Simulation summary

Formula & Symmetry & System & Theory & Remark & Result & expt. \\
\hline
CaAg$_3$ intermetallic & I4/mmm & - & DFT-LDA & - & average volume per atom 18.6 Å3/atom & - \\
zirconium molybdenum nitride (ZrMoN$_2$) & P4/mmm & - & MACE-MPA-0 (machine-learned potential) & - & bulk modulus 283 GPa & - \\
marcasite-type FeSe2 & Pnnm & +1% biaxial strain in the (010) plane & DFT (PBE) & - & average volume per atom 17.0 Å3/atom & unstrained FeSe2 (Pnnm): volume = 16.58 Å³/atom (diffraction) \\
ruthenium palladium nickel silicide (RuPdNiSi$_6$) & P3m1 & - & RPBE & - & D(E) averaged from about 0.2 eV below to about 0.2 eV above E$_F$ 0.277 states/eV per atom & - \\
RuCoNiSi6 & Imm2 & at 4 GPa & DFT-LDA & - & D(E) averaged from about 0.2 eV below to about 0.2 eV above E$_F$ 0.337 states/eV per atom & - \\
In3Al3N2Sb4 & P3m1 & - & DFT (PBEsol) & - & mass density 5.269 g/cc; mean NN distance 2.394 Å; unit-cell parameter a 4.046 Å; c lattice constant 20.90 Å; average Sb-site bond length (4 nearest neighbors) 2.688 Å & - \\
WMoS4 & P-6m2 & +0.5% biaxial strain in the (0001) plane & DFT-LDA & - & CBM effective mass 0.55 m_0 & - \\
ZrS2 & - & sheet, +1% biaxial strain in its plane & DFT (PBE) & - & frequency of the lowest Γ-point optical mode (negative values denote imaginary frequencies) 142.3 cm-1 & - \\
C16 Zr$_2$Ni & I4/mcm & - & DFT (PBEsol) & - & D(E) averaged from about 0.2 eV below to about 0.2 eV above E$_F$ 1.065 states/eV per atom & - \\
bismuth aluminum oxide (BiAlO$_3$) & P6$_3$/mmc & - & HSE06@PBE & - & theoretical electronic band gap 2.50 eV & - \\
beta-Si3N4 & P63/m & started as P63 & r2SCAN meta-GGA & - & theoretical min. direct gap 5.203 eV & Si3N4 (γ, spinel, Fd-3m): band gap = 5.05 eV (direct) \\
ZnSnPAs & Pmm2 & - & PBE+D3(BJ) & doubtful: the gap is so narrow that the bands may be crossed or inverted & theoretical min. direct gap 0.031 eV & - \\